{"compound": "Ga2MgO3Se", "space_group": "P1", "method": "PBEsol", "cell volume per atom [Å3/atom]": 15}
{"compound": "BiInNi", "space_group": "F-43m", "method": "SCAN", "cell volume per atom [Å3/atom]": 21}
{"compound": "Cu2HgSSnTe3", "space_group": "Cm", "method": "SG4", "cell volume per atom [Å3/atom]": 27}
{"compound": "BCNi4Sc2Si2", "space_group": "Amm2", "method": "r²SCAN", "cell volume per atom [Å3/atom]": 12}
{"compound": "Ag3PS4", "space_group": "Pmn2_1", "system": "+0.5% isotropic strain within the (001) plane", "method": "PBEsol", "cell volume per atom [Å3/atom]": 21, "observed": "unstrained Ag3PS4 (Pmn21): volume 21.32 Å³/atom (diffraction)"}
{"compound": "delafossite CuO2Y", "space_group": "R-3m", "system": "under uniaxial strain of +1% in the [11-20] direction", "method": "optB88-vdW", "cell volume per atom [Å3/atom]": 16}
{"compound": "CuLu3O6", "space_group": "P-1", "method": "MACE-MPA-0 (machine-learned potential)", "cell volume per atom [Å3/atom]": 12}
{"compound": "CGe3Si4", "space_group": "Cm", "method": "PET-MAD-S 1.6 (machine-learned potential)", "cell volume per atom [Å3/atom]": 18}
{"compound": "Al2Se4Zn", "space_group": "P-42m", "system": "under uniaxial strain of +0.75% in the [110] direction", "method": "PBEsol+U", "cell volume per atom [Å3/atom]": 23, "observed": "unstrained Al2Se4Zn (I-4): volume 23.58 Å³/atom (diffraction)"}
{"compound": "BrF2IO2Sn4", "space_group": "Cmm2", "method": "SevenNet-l3i5+D3(BJ) (machine-learned potential)", "cell volume per atom [Å3/atom]": 21}
{"compound": "AuCa2", "space_group": "Cmce", "system": "under uniaxial strain of -1% in the [100] direction", "method": "HISS", "cell volume per atom [Å3/atom]": 35}
{"compound": "La5ScIn2N2", "space_group": "I4/mmm", "method": "PET-OMat-S (machine-learned potential)", "cell volume per atom [Å3/atom]": 26}
{"compound": "AlAs2B", "space_group": "R3m", "system": "under uniaxial strain of -1% in the [1-100] direction", "method": "PBEsol", "cell volume per atom [Å3/atom]": 18}
{"compound": "BiF6KNaRb", "space_group": "F-43m", "method": "SevenNet-l3i5 (machine-learned potential)", "cell volume per atom [Å3/atom]": 19}
{"compound": "cinnabar-type HgSe", "system": "+1.5% isotropic strain within the (11-20) plane", "method": "PBEsol+D3(BJ)", "cell volume per atom [Å3/atom]": 24, "observed": "unstrained HgSe (F-43m): volume 28.07 Å³/atom (diffraction)"}
{"compound": "Cs4H4TeS3", "space_group": "Cm", "method": "HSE06", "cell volume per atom [Å3/atom]": 31}
{"compound": "BaF6Pb", "space_group": "R-3", "method": "r²SCAN", "cell volume per atom [Å3/atom]": 15, "observed": "BaF6Pb (R-3m): volume 15.08 Å³/atom (diffraction)"}
{"compound": "BiCsF6Rb2", "space_group": "R3", "method": "mBEEF", "cell volume per atom [Å3/atom]": 23}
{"compound": "Mg6S5", "space_group": "C2/m", "method": "N12", "cell volume per atom [Å3/atom]": 18}
{"compound": "BiCsF6K2", "space_group": "R3", "method": "PBEsol", "cell volume per atom [Å3/atom]": 21}
{"compound": "Ba2MnSe6Ti", "space_group": "P-3m1", "system": "+0.75% isotropic strain within the (0001) plane", "method": "r²SCAN", "remark": "not the ground state", "cell volume per atom [Å3/atom]": 26}
{"compound": "Sr2MnO3", "space_group": "Immm", "system": "+1% uniaxial strain along [010]", "method": "PBEsol", "cell volume per atom [Å3/atom]": 14}
{"compound": "ScAl5N6", "space_group": "P-4m2", "system": "-1.6% biaxial strain in the (110) plane", "method": "MS1", "cell volume per atom [Å3/atom]": 11}
{"compound": "Al2PSb", "space_group": "R3m", "method": "PET-OMAD-S (machine-learned potential)", "cell volume per atom [Å3/atom]": 24}
{"compound": "GeLaMn", "space_group": "P4/nmm", "method": "r²SCAN", "remark": "doubtful: it relaxed to a cell whose proportions differ from the given one's by over 8%", "cell volume per atom [Å3/atom]": 23}
{"compound": "AlBa2Ga3Te8", "space_group": "P-42m", "method": "HISS", "cell volume per atom [Å3/atom]": 35}
{"compound": "TlBiSe2", "space_group": "R3m", "method": "PBEsol", "cell volume per atom [Å3/atom]": 29}
{"compound": "SrMgPdSi2", "space_group": "F222", "method": "TM", "cell volume per atom [Å3/atom]": 19}
{"compound": "AuLaSb2", "space_group": "P4/nmm", "method": "r²SCAN", "cell volume per atom [Å3/atom]": 27, "observed": "volume 25.66 Å³/atom (diffraction)"}
{"compound": "HfMg3N3Zr5", "space_group": "Cm", "method": "r²SCAN", "cell volume per atom [Å3/atom]": 18}
{"compound": "Al2AsP", "space_group": "Pmc2_1", "system": "under uniaxial strain of +1% in the [100] direction", "method": "r²SCAN", "cell volume per atom [Å3/atom]": 22}
{"compound": "MgTi5", "space_group": "P-6m2", "system": "at 15 GPa", "method": "r²SCAN", "cell volume per atom [Å3/atom]": 16}